DFT results

| formula | symmetry | experiment | theory | computed smallest direct gap [eV] | computed E_g^SOC [eV] |
|---|---|---|---|---|---|
| Cu₂BaS₂ | Fddd | Cu2BaS2 (α, Pnma): band gap 2.3 eV | HSE06 hybrid DFT | 2.07 | 2.06 |
| CaO | Pm-3m | CaO (Fm-3m): smallest direct gap 7.08 eV (assigned to Γ though others put the least direct gap at X, at an unstated temperature), band gap 7.03 eV | HSE06 hybrid DFT | 4.82 | 4.48 |